DFT results

Crystal	Space group	System	measured	Method	Remark	Result
WCoBa2O6	Fm-3m, No. 225	neutral V(O) defect, periodic cell with 30 atoms	-	PBEsol	-	net spin moment of the cell 7 μB; largest spin moment on one atom 2.363 μB
KH	Fm-3m	-	volume = 23.15 Å³/atom (diffraction)	PBEsol	-	volume 22.0 Å³ per atom
α-Fe	-	(111)-oriented surface, slab thickness = 5.6 Å	Fe (bcc, Im-3m): mean surface energy = 2.1 J/m²	LDA	doubtful: it includes the strain energy of another functional's geometry	surface energy 3.52 J/m²
beta-InSe	P63/mmc	-	-	PBEsol+D3	-	volume 28.7 Å³ per atom
Sn2KCl5	I4/mcm, No. 140	-	-	r²SCAN	-	lattice constant a 8.030 Å; lattice constant c 14.05 Å; density 3.327 g/cm³; mean distance to the nearest neighbour 2.727 Å; mean distance from K to its 10 nearest neighbours 3.415 Å
ordered Zr0.5Ti0.5O2	Pmn21, No. 31	-	Zr0.5Ti0.5O2 (alloy, Pbcn): band gap = 3.65 eV (diffuse reflectance at room temperature)	HSE06	-	calculated band gap 5.00 eV
MoW2TaN4	Amm2, No. 38	-	-	PBEsol	-	formation energy -0.64 eV per atom
BiSbS3	Cm	-	-	LAK	-	calculated smallest direct gap 1.189 eV
ordered SrZr0.5Ti0.5O3	P4mm, No. 99	-	-	HSE06	-	calculated band gap 4.05 eV
PtHfS2Se2	Pm, No. 6	neutral V(Hf) defect, supercell size: 24 atoms, reference: pure elements	-	PET-OMAD-S (machine-learned potential)	doubtful: it includes the strain energy of another functional's geometry	formation energy 7.34 eV
Mg3ZnO4	Pm-3m	Cu substituting for Mg, 1 in 12	-	r²SCAN+D3(BJ)	-	net spin moment of the cell 1 μB; largest spin moment on one atom 0.687 μB
ThCr2Si2-type Rh2BaAs2	-	neutral N(i) defect, supercell size: 25 atoms, reference: pure elements	-	PET-MAD-S 1.6 (machine-learned potential)	-	formation energy 1.80 eV